Simulation summary

Crystal & Space group & System & Method & Volume [Å³ per atom] & lab value \\
\hline
Sb4Al3PAs6 & No. 160 & - & rev-vdW-DF2 & 29.5 & - \\
ZnGaAlSeS2Te & No. 1 & - & vdW-DF3-opt2 & 24.0 & - \\
KLiMg2Bi2 & P4mm & - & PET-OMat-S (machine-learned potential) & 33.2 & - \\
CsI2 & No. 12 & (100)-plane biaxial strain: -2% & r2SCAN meta-GGA & 54.3 & - \\
InAgSe2 & No. 10 & - & DFT (PBEsol) & 24.2 & InAgSe2 (I-42d): volume = 27.27 Å³/atom (diffraction) \\
orthorhombic GdScO3 & - & -1% [001] uniaxial strain & rigid-ion Morse (force field) & 12.6 & unstrained GdScO3 (Pnma): volume = 12.47 Å³/atom (diffraction) \\
BaSr2Zn & No. 139 & - & DFT (PBEsol) & 41.2 & - \\
HfRh2Zn & No. 225 & - & PET-OMat-S (machine-learned potential) & 15.4 & - \\
Cu4AlGaS6 & No. 8 & - & HSE06 hybrid DFT & 18.5 & - \\
Na5H3F2 & C2/m & - & r2SCAN meta-GGA & 13.0 & - \\
HfSnPt2Se8 & No. 10 & -1.2% [100] uniaxial strain & HSE06+D3(BJ) & 22.0 & - \\
Mg4CuGa & No. 97 & (100)-plane biaxial strain: +1.5% & r2SCAN meta-GGA & 19.1 & - \\
AuPd2 & I4/mmm & - & DFT (PBEsol) & 15.3 & - \\
Mo3P & No. 223 & - & PET-MAD-S 1.6 (machine-learned potential) & 14.3 & Mo3P (I-42m): volume = 14.46 Å³/atom (173 K, diffraction) \\
Ti2Al & No. 139 & - & HSE06 hybrid DFT & 16.4 & - \\
GePSe & P-1 & - & rVV10 & 24.5 & - \\